Benchmark for RbMn6As7O24 (P21/m)

Volume: calculated: r2SCAN+U 13.18 Å³/atom | lab: 13.27 Å³/atom (293 K, diffraction)